{"compound": "monoclinic Sc2Zr", "space_group": "C2/c, #15", "method": "r2SCAN", "ρλ figure of merit along the worst transport axis [×10⁻¹⁶ Ω m²]": 34.5}
{"compound": "tetragonal CeOAt", "space_group": "P4/nmm, #129", "method": "r²SCAN+rVV10", "electric field gradient Vzz at O [×10²¹ V/m²]": -0.43, "O-site field-gradient asymmetry parameter": 0.31, "absolute value of the nuclear quadrupole coupling constant of oxygen [MHz]": 0.266, "highest O NQR frequency [MHz]": 0.078, "electric field gradient Vzz at At [×10²¹ V/m²]": 3.35, "At-site field-gradient asymmetry parameter": 0.23}
{"compound": "monoclinic Ba2PuO2(PO4)2", "space_group": "C2/m, #12", "method": "r²SCAN+U", "magnetic moment on the plutonium atom [μ_B]": 1.65}
{"compound": "triclinic AuNbF10", "space_group": "P-1, #2", "method": "r²SCAN+SOC", "VB spin splitting [meV]": 0.00, "spin-splitting parameter α of the valence band [eV Å]": 0.00, "spin splitting ΔCB [meV]": 0.00, "conduction band spin splitting parameter αc [eV Å]": 0.00}
{"compound": "trigonal BaCaCdCl6", "space_group": "P-31c, #163", "method": "HSE06", "computed minimum direct energy gap [eV]": 5.92, "computed energy gap including spin-orbit interaction [eV]": 5.90}
{"compound": "trigonal RbMgRu2O8", "space_group": "P-3, #147", "method": "r2SCAN", "magnetic moment per atom [μ_B/atom]": 0.2}
{"compound": "tetragonal Nb5VRh2", "space_group": "P-4m2, #115", "method": "r²SCAN+SOC", "orbital magnetic moment of vanadium with spins along c [μ_B]": -0.013, "orbital moment per V atom (M ∥ a) [μ_B]": -0.021}
{"compound": "cubic Mg16TiAl12", "space_group": "I-43m, #217", "method": "r2SCAN", "electric field gradient Vzz at Ti [×10²¹ V/m²]": 0.00, "electric field gradient Vzz at Al [×10²¹ V/m²]": -0.55, "Al-site field-gradient asymmetry parameter": 0.41, "absolute value of the nuclear quadrupole coupling constant of aluminum [MHz]": 1.95, "highest Al NQR frequency [MHz]": 0.566}
{"compound": "rhombohedral Fe4CoGa2", "space_group": "R-3m, #166", "method": "r2SCAN", "average Fe Bader charge [e]": 0.06, "average Co Bader charge [e]": -0.28, "average Ga Bader charge [e]": 0.03}
{"compound": "rhombohedral C18H6Mg3O12", "space_group": "R-3, #148", "method": "r²SCAN+rVV10", "average Bader volume of Mg [Å3]": 4.6, "average Bader volume of H [Å3]": 5.2, "average Bader volume of C [Å3]": 8.1, "average Bader volume of O [Å3]": 15.1}
{"compound": "tetragonal SrSiN2", "space_group": "I-42d, #122", "method": "r2SCAN", "cell volume per atom [Å³ per atom]": 13, "expt.": "SrSiN2 (P21/c): volume 13.81 Å³/atom (diffraction)"}
{"compound": "monoclinic RbPb2VCl8", "space_group": "P2/m, #10", "method": "r²SCAN+U+rVV10", "n-type DOS effective mass [mₑ]": 9.7, "electron effective density of states (Nc) at 300 K [per cm³]": 7.5e+20, "gap to the next-higher conduction band in the same spin channel [eV]": 1.11, "mh [mₑ]": 6.4, "hole DOS mass mdh [mₑ]": 5.6, "VB effective density of states at 300 K [per cm³]": 3.3e+20}
{"compound": "monoclinic Y3HfSb4", "space_group": "P2/c, #13", "method": "r²SCAN+rVV10", "average Bader volume of Y [Å3]": 16.6, "average Bader volume of Hf [Å3]": 16.7, "average Bader volume of Sb [Å3]": 39.1}
{"compound": "tetragonal Ca2MgCu3As4", "space_group": "P-4m2, #115", "method": "r2SCAN", "formation enthalpy [eV/atom]": -0.7}
{"compound": "Zr4AuZn3", "space_group": "Pmm2", "method": "r2SCAN", "average Bader volume of Zr [Å3]": 17.1, "average Bader volume of Au [Å3]": 25.7, "average Bader volume of Zn [Å3]": 19.7}
{"compound": "monoclinic Ba3Ag2Sn2", "space_group": "C2/m, #12", "method": "r2SCAN", "R(450 nm) [%]": 38, "R(550 nm) [%]": 48, "R(633 nm) [%]": 46, "R(650 nm) [%]": 45}